## YSc4In3N8 (No. 6)
revPBE results
calculated Eg (direct): 1.209 eV

## ditantalum pentoxide (No. 59), -1% isotropic strain within the (001) plane
DFT-PBEsol results
calculated Eg (direct): 2.955 eV
expt.: unstrained Ta2O5 (Amm2): band gap = 4.0 eV (powder, diffuse reflectance)

## GeZrO4 (No. 115)
LDA+U results
calculated Eg (direct): 1.198 eV

## ZrTiO4 (I-4m2)
HSEsol results
calculated Eg (direct): 3.865 eV
expt.: ZrTiO4 (alloy, Pbcn): band gap = 3.65 eV (diffuse reflectance at room temperature)

## La4MgOS6 (No. 186), uniaxial [0001] strain of +1%
DFT-r2SCAN results
calculated Eg (direct): 3.271 eV

## β-YPS (No. 12)
DFT-HSE06 results
calculated Eg (direct): 6.649 eV

## Ca2H3PO6 (No. 189)
r²SCAN+D3(BJ)-ATM results
calculated Eg (direct): 2.032 eV

## W3MoO12 (No. 75), (001) biaxial strain, ε∥ = +1.5%, ε⊥ = 0
HSE06@PBE results
calculated Eg (direct): 1.767 eV

## CaHfO2F2 (R3m)
SCAN results
calculated Eg (direct): 6.066 eV

## SnCdS2 (No. 187), lattice parameters set to SnHgS2 values
DFT-HSE06 results
calculated Eg (direct): 1.155 eV

## tungstia (No. 221)
PBE0@PBE results
remark: doubtful: the k-mesh, or the interpolation on it, may be too coarse
calculated Eg (direct): 3.744 eV
expt.: WO3 (P21/c): smallest direct gap = 3.5 eV (direct optical gap, photoelectrochemical)

## Ga2AlAs3 (P3m1)
DFT-r2SCAN results
calculated Eg (direct): 1.238 eV

## cubic Rb3Bi (No. 225)
DFT-PBEsol results
remark: doubtful: the gap is so narrow that the bands may be crossed or inverted
calculated Eg (direct): 0.232 eV

## TlAlF4 (P4/mmm), +3% uniaxial strain along [001]
HSE06@PBE results
calculated Eg (direct): 5.450 eV

## In2GaAlS6 (No. 187)
HSE06@PBE results
calculated Eg (direct): 1.206 eV

## Ag2TaNbO6 (No. 123), lattice parameters set to K2TaNbO6 values
DFT-r2SCAN results
calculated Eg (direct): 2.103 eV

## SnSi4 (No. 160)
optB88-vdW results
calculated Eg (direct): 0.331 eV

## Cs2TaNbO6 (No. 25)
DFT-PBE results
calculated Eg (direct): 2.677 eV

## SnPbSeTe (No. 160)
DFT-HSE06 results
calculated Eg (direct): 0.503 eV

## B4 magnesium monoxide, +1% isotropic strain within the (11-20) plane
PBE0@PBE results
calculated Eg (direct): 5.777 eV
expt.: unstrained MgO (NaCl type, Fm-3m): band gap = 8.0 eV

## diamond-structure elemental silicon, under an applied pressure of 1.5 GPa
DFT-HSE06 results
calculated Eg (direct): 3.361 eV
expt.: Si (diamond, Fd-3m) at ambient pressure: smallest direct gap = 3.4 eV (approximate)

## Ga2AlSbAs2 (Imm2)
DFT-r2SCAN results
calculated Eg (direct): 0.844 eV

## SnGeO4 (No. 65), uniaxial [010] strain of +2.4%
GW (G₀W₀@PBE) results
calculated Eg (direct): 2.534 eV

## anatase-type SnO2 (I41/amd), at 9 GPa
GW (G₀W₀@PBE) results
calculated Eg (direct): 4.321 eV
expt.: SnO2 (P42/mnm): band gap = 3.7 eV (n-type)

## Mg2Ge2N3Cl3 (No. 146), lattice parameters set to Cd2Ge2N3Cl3 values
HSE06@PBE results
calculated Eg (direct): 2.598 eV

## SrMgI4 (R-3m)
HSE06@PBE results
calculated Eg (direct): 3.030 eV

## BeZnSe2 (No. 156), shear strain of +3% between the [1-100] and [0001] directions
DFT-PBE results
calculated Eg (direct): 2.288 eV

## zinc telluride (No. 186), +1% isotropic strain within the (0001) plane
HSE06@PBE results
calculated Eg (direct): 2.085 eV
expt.: unstrained ZnTe (F-43m): band gap = 2.26 eV (bulk)

## K4AgAuBiSb (No. 8)
DFT-PBE results
calculated Eg (direct): 1.230 eV

## Pb2ZrGeO6 (No. 38), (100) biaxial strain, ε∥ = -3.6%, ε⊥ = 0
DFT-PBEsol results
calculated Eg (direct): 2.258 eV

## Ba2SrTi3O9 (No. 99), +1.6% isotropic strain within the (001) plane
DFT-HSE06 results
calculated Eg (direct): 3.404 eV

## InGaAl2P4 (P3m1), +3% biaxial strain in the (0001) plane, other dimensions held
PBE0 results
calculated Eg (direct): 2.299 eV